Computed values

* Pt2CuAg (R-3m): PBEsol electron-phonon resistivity at 300 K 3.7 μΩ cm
* monoclinic Cu2SiS3: r²SCAN calculated band gap E_g 1.61 eV; vs experimental value: band gap 2.56 eV (powder)
* Y2RuIn (P4/mmm): r²SCAN density 7.05 g/cm^3, energy relative to competing phases -19 meV/atom, cohesive energy 4.76 eV per atom, D(E_F) 0.40 per eV per atom
* SmCo2N2 (I4/mmm), no spin: r²SCAN cell volume per atom 11.0 A^3/atom
* RbClF2 (R-3m), window: 50 400: r²SCAN dominant Raman peak position (50–400 cm⁻¹ window) 139 1/cm, dS/dΩ of the strongest Raman line within 50–400 cm⁻¹ 161.7 10⁻⁹ per cm and steradian, total Raman scattering efficiency in the 50–400 cm⁻¹ range (excluding LO modes) 161.7 10⁻⁹ per cm and steradian, integrated intensity of the strongest Raman peak between 50 and 400 cm⁻¹ relative to the total above 50 cm⁻¹ (LO modes excluded) 54 %, highest zone-centre vibrational wavenumber excluding the longitudinal-optical (LO) shift 457 1/cm
* ScSnH (P-6m2): r²SCAN density 5.60 g/cm^3, energy relative to competing phases -4 meV/atom, cohesive energy 3.82 eV per atom, D(E_F) 0.22 per eV per atom
* VPt8 (I4/mmm): r²SCAN density 19.87 g/cm^3, energy relative to competing phases -31 meV/atom, cohesive energy 5.86 eV per atom, D(E_F) 1.00 per eV per atom
* ThRhPd2 (Cmcm): r²SCAN density 12.66 g/cm^3, energy relative to competing phases 34 meV/atom, cohesive energy 5.79 eV per atom, D(E_F) 0.61 per eV per atom